formula, space group, case, method, volume per atom [Å³/atom], measured
rhombohedral Rb2K2BeP2, "R-3m, rhombohedral", -, HSE06 hybrid DFT, 34.4, -
BaScZn4, Pmmm, -, DFT (PBEsol), 20.6, -
tetragonal KLiHgTe2, "I-4m2, tetragonal", -, WC, 30.2, -
tetragonal Hf2Ir, "I4/mcm, tetragonal", -, MACE-MPA-0 (machine-learned potential), 19.9, -
monoclinic Ca2Sn3Al, "Cm, monoclinic", -, DFT (PBEsol), 26.0, -
monoclinic ordered PbSnTe1.5Se0.5, "Cm, monoclinic", -, PET-OMAD-S (machine-learned potential), 31.0, -
zircon-type HfSiO4, -, at 10 GPa, PET-OMAD-S (machine-learned potential), 10.3, HfSiO4 (I41/amd) at ambient pressure: volume 10.73 Å³/atom (diffraction)
monoclinic Zn3PCl3, "Pm, monoclinic", -, PET-OMat-S (machine-learned potential), 25.3, -
tetragonal Sr2NiAuN, "P4/mmm, tetragonal", -, r2SCAN+SOC, 20.7, -
PdSnTe4, C2/m, -, DFT-LDA, 27.0, -
orthorhombic PdSe2, "Pbca, orthorhombic", +2% uniaxial strain along [100], r2SCAN meta-GGA, 20.2, unstrained PdSe2 (Pbca): volume 21.20 Å³/atom (diffraction)
rhombohedral SrPdPt3Ag, "R3m, rhombohedral", -, DFT (PBEsol), 18.0, -
monoclinic CaGaH5, "P2_1, monoclinic", +3% biaxial strain in the (001) plane, r2SCAN+D3(BJ), 10.7, -
Al2CO, I-42d, +2% uniaxial strain along [100], PET-OMAD-S (machine-learned potential), 11.2, -
tetragonal Zr4AuGe, "I422, tetragonal", -, PET-OMAD-S (machine-learned potential), 20.0, -
monoclinic Na2H2SSe, "Pm, monoclinic", -, r2SCAN meta-GGA, 18.2, -
tetragonal SnC, "P4_2/mnm, tetragonal", -0.5% uniaxial strain along [001], MACE-MPA-0 (machine-learned potential), 17.1, -
orthorhombic SrZnO2, "Pnma, orthorhombic", at 8 GPa, DFT (PBEsol), 12.3, SrZnO2 (Pnma) at ambient pressure: volume 13.90 Å³/atom (diffraction)
orthorhombic Pd2Al, "Cmc2_1, orthorhombic", -, PET-MAD-S 1.6 (machine-learned potential), 15.0, -
monoclinic HfSnO4, "C2/m, monoclinic", -, r2SCAN meta-GGA, 13.8, -
ε-TiO, -, -, DFT-LDA, 9.9, TiO (Fm-3m): volume 9.89 Å³/atom (diffraction)
tetragonal ordered Ba0.5Sr0.5TaNO2, "I4mm, tetragonal", -, DFT (PBEsol), 13.6, -
CaS, P63/mmc, -1% uniaxial strain along [11-20], BEEF-vdW, 23.9, unstrained CaS (Fm-3m): volume 23.03 Å³/atom (diffraction)
SrAg2PbCl6, R-3, -, r2SCAN meta-GGA, 29.3, -